Simulation summary

Q: What does PET-OMat-S (machine-learned potential) give for ordered PdSe$_{0.75}$S$_{1.25}$ (space group R3)?
A: The second-order elastic constant C$_{44}$ is 12.22 GPa, the Voigt-Reuss-Hill Poisson ratio ν$_{VRH}$ is 0.433, the polycrystalline longitudinal sound velocity is 4.083 km s⁻¹, the polycrystalline transverse sound velocity is 1.399 km s⁻¹ and the Debye temperature from elastic constants is 178.4 K.

Task: estimate the DFT (PBEsol) result for Co3Ag2Cu (space group P3m1) (remark: doubtful: it includes the strain energy of another functional's geometry).
Answer: heat of formation 0.30 eV/atom

Task: estimate the r²SCAN+D3(BJ) result for defect stannite ZnIn$_2$Se$_4$ (space group I$\bar{4}$2m).
Answer: computed minimum vertical band gap 1.235 eV
When ZnIn2Se4 (I-42m) is measured, the band gap is 1.82 eV (film, 293 K, optical absorption).

Q: What does DFT (PBE) give for BIBO (BiB$_3$O$_6$) (-2.4% uniaxial strain along [001], other dimensions held)?
A: The computed band gap E$_g$ is 3.93 eV.
When unstrained BiB3O6 (C2) is measured, the band gap is 4.55 eV (single crystal).